Simulation summary

| Formula | Symmetry | System | Theory | Remark | ω_max(Γ) [cm⁻¹] | experiment |
|---|---|---|---|---|---|---|
| chalcopyrite CuAlS2 | I-42d | +1% uniaxial strain along [001] | r2SCAN+D3(BJ) | without LO-TO splitting | 451 | unstrained CuAlS2 (I-42d): highest zone-centre phonon 446 cm⁻¹ (single crystal, 300 K, Raman scattering) |
| ordered Ba₀.₅Ca₀.₅O | P4/mmm | - | DFT-LDA | without LO-TO splitting | 377 | - |
| Rb₃RhH₆ | Fm3̄m | -0.8% uniaxial strain parallel to [110] | DFT (PBEsol) | without LO-TO splitting | 1940 | - |
| Cu3Ag | I4/mmm | - | EAM (force field) | without LO-TO splitting | 228 | - |
| ordered In₀.₇₅Ga₀.₂₅P₀.₂₅Sb₀.₇₅ | Pm | shear strain of +4.5% between the [001] and [010] directions | r2SCAN meta-GGA | without LO-TO splitting | 284 | - |
| NiAgIn | F4̄3m | - | PET-OMat-S (machine-learned potential) | without LO-TO splitting | 188 | - |
| ordered Sn₀.₅Si₀.₅O₂ | P2/c | - | rigid-ion Morse (force field) | without LO-TO splitting | 910 | - |
| Hf₅In | P6̄2m | - | DFT (PBEsol) | without LO-TO splitting | 158 | - |